Computed values

* In3AlP2Sb2 (space group Pmm2): DFT-r2SCAN (remark: without LO-TO splitting) highest-frequency Γ mode without LO–TO splitting 357 1/cm
* LaRuZnB$_{2}$ (space group I$\bar{4}$m2): DFT-PBEsol volume per atom 14.6 Å³ per atom
* γ-TaNO, -0.8% biaxial strain in the (001) plane: DFT-PBEsol volume per atom 13.2 Å³ per atom [measured: unstrained TaNO (C2/m): volume 13.51 Å³/atom (diffraction)]
* Pt$_{4}$Pd$_{3}$In (space group I4/mmm), on the lattice of Pt4Pd3Al: BEEF-vdW average DOS within approximately ±0.2 eV of the Fermi level 1.254 states/eV per atom
* Y$_{2}$PtP (space group Amm2): DFT-PBEsol formation energy from the elements -1.36 eV per atom
* wurtzite ZnO (space group P63mc), +1.2% biaxial strain in the (10-10) plane: DFT (LDA) volume per atom 11.6 Å³ per atom [measured: unstrained ZnO (P63mc): volume 11.80 Å³/atom (diffraction)]
* NbRu$_{4}$Zn$_{2}$Ge (space group P4/mmm): HSEsol volume per atom 13.5 Å³ per atom
* KRb3Pd2H4 (space group Amm2, orthorhombic): MACE-MPA-0 (machine-learned potential) lowest zone-centre optic mode frequency (negative when imaginary) 42.90 1/cm
* InAl$_{2}$P$_{2}$As (space group I$\bar{4}$m2), -3.6% uniaxial strain along [110]: GFN1-xTB (tight binding) volume per atom 22.7 Å³ per atom
* Cu2CdSiS4 (space group Pmn21), +0.75% uniaxial strain along [010]: DFT-r2SCAN first-shell Cu bond distance (max.) 2.324 Å, average lateral strain -0.221 %
* GaAlN2 (space group I-42d), -1.5% biaxial strain in the (001) plane: DFT-PBEsol volume per atom 10.8 Å³ per atom
* Cu$_{7}$Ge (space group Fm$\bar{3}$m), +0.75% shear strain between [110] and [001]: DFT-HSE06 calculated bandgap 0.00 eV
* Sc$_{3}$CuIn$_{3}$Si$_{2}$ (space group P$\bar{6}$2m): r2SCAN+D3(BJ)-ATM+SOC volume per atom 18.9 Å³ per atom
* Cd3Be2SSe4 (space group R3m): DFT-HSE06 electron effective mass m* 0.18 m_0
* Mg$_{2}$Sc$_{6}$NO (space group Fm$\bar{3}$m): SevenNet-0 (machine-learned potential) (remark: without LO-TO splitting) highest-frequency Γ mode without LO–TO splitting 465 1/cm
* SiSn (space group Cm): DFT-PBEsol volume per atom 26.6 Å³ per atom
* Pb$_{2}$Si (space group Imma): LAK average DOS within approximately ±0.2 eV of the Fermi level 0.472 states/eV per atom
* CuPd2Sn (space group Fm-3m): DFT-r2SCAN average DOS within approximately ±0.2 eV of the Fermi level 0.362 states/eV per atom, average electron speed at the Fermi level 9.759 10⁵ m/s
* BaSrSbF (space group P4/nmm): DFT-PBEsol calculated smallest direct gap 0.913 eV
* MgHg$_{3}$SeTe$_{3}$ (space group R3m), -0.8% biaxial strain in the (0001) plane: SOGGA volume per atom 32.2 Å³ per atom
* K$_{5}$NaO$_{2}$Po (space group P4/mmm): DFT-PBEsol (remark: doubtful) static dielectric constant 7.9
* LaRu$_{2}$Sb$_{2}$ (space group I4/mmm): PET-OMat-S (machine-learned potential) formation energy from the elements -0.47 eV per atom
* HfZrSi (space group Ima2): DFT-HSE06 formation energy from the elements -0.84 eV per atom
* Ti$_{2}$HfNbC$_{4}$ (space group P4mm), on the lattice of Ti2TaNbC4: DFT-PBEsol average DOS within approximately ±0.2 eV of the Fermi level 0.246 states/eV per atom